Calculated properties

Compound, Symmetry, Case, observed, Theory, Remark, Result
Cr₂Ag₂SbS₆, "C2/m, monoclinic", 300 K, -, r²SCAN, -, percentage ratio of third-order to harmonic forces under classical thermal sampling 17; four-phonon scattering as a percentage of all scattering of heat-carrying phonons 18; 100 × κC/(κP + κC) 3
perite BiPbO₂Cl, -, -, -, r²SCAN, -, wavenumber of the highest-lying longitudinal polar phonon 561 cm-1
InYBa₂Se₅, "Cmc2₁, orthorhombic", -, -, r2SCAN+rVV10, -, spontaneous electric polarisation (Ps) 27.8 μC/cm²; ferroelectric switching barrier (upper bound) 153 meV per atom; potential-well depth of the polar phase (upper limit) 153 meV per atom; upper bound on the ideal switching field 71.3 MV/cm; total-energy difference E(nonpolar reference) − E(polar) 153 meV per atom
BaLaCuTeS2, Cmcm, -, -, r2SCAN + SOC, "The undoped crystal's own electrons and holes change the coefficient by 10 μV/K or more up to 10¹⁸ per cm³ at 900 K, and the second set's often at heavier doping and lower temperature too. Those values hang on the gap, and on giving electrons and holes the same relaxation time. r2SCAN usually makes a gap too narrow. HSE06 gives these bands a gap of 1.60 eV", "σa/τ (undoped, 600 K) 0.00014 ×10¹⁸ per Ω m s; σa/τ (undoped, 900 K) 0.011 ×10¹⁸ per Ω m s; σb/τ (undoped, 600 K) 1.8e-05 ×10¹⁸ per Ω m s; σb/τ (undoped, 900 K) 0.0015 ×10¹⁸ per Ω m s; ratio of c-axis electrical conductivity to relaxation time at 600 K without doping 4.3e-05 ×10¹⁸ per Ω m s; ratio of c-axis electrical conductivity to relaxation time at 900 K without doping 0.0034 ×10¹⁸ per Ω m s"
spinel CdFe2O4, Fd-3m, -, -, r2SCAN+U, -, vibrational free energy at 50 K 61 meV per atom; vibrational free energy at 100 K 59 meV per atom; vibrational free energy at 200 K 50 meV per atom; vibrational free energy at 298 K 33 meV per atom; vibrational free energy at 600 K -57 meV per atom; vibrational free energy at 1000 K -233 meV per atom
Ta₇Cu₃O₁₉, "P6₃/m, hexagonal", -, -, r2SCAN + SOC, "The undoped crystal's own electrons and holes change the coefficient by 10 μV/K or more up to 10¹⁸ per cm³ at 900 K, and the second set's often at heavier doping and lower temperature too. Those values hang on the gap, and on giving electrons and holes the same relaxation time. r2SCAN usually makes a gap too narrow. In the DFT code and without spin-orbit coupling, HSE06 gives these bands a gap of 2.45 eV", undoped Seebeck coefficient at 900 K -626 μV K⁻¹
Ag2O3, Fdd2, at 600 K, -, r²SCAN, -, median mean free path of heat-carrying phonons 36 nm; median speed of heat-carrying phonons 2.5 km/s; median relaxation time of heat-carrying phonons 14 ps
RhTeCl, "C2/m, monoclinic", -, "RhTeCl (C2/m): highest zone-centre phonon = 252 cm⁻¹ (powder, film, 295 K, far-infrared transmission)", r2SCAN+rVV10, without LO-TO splitting, top zone-centre optical mode 249 cm-1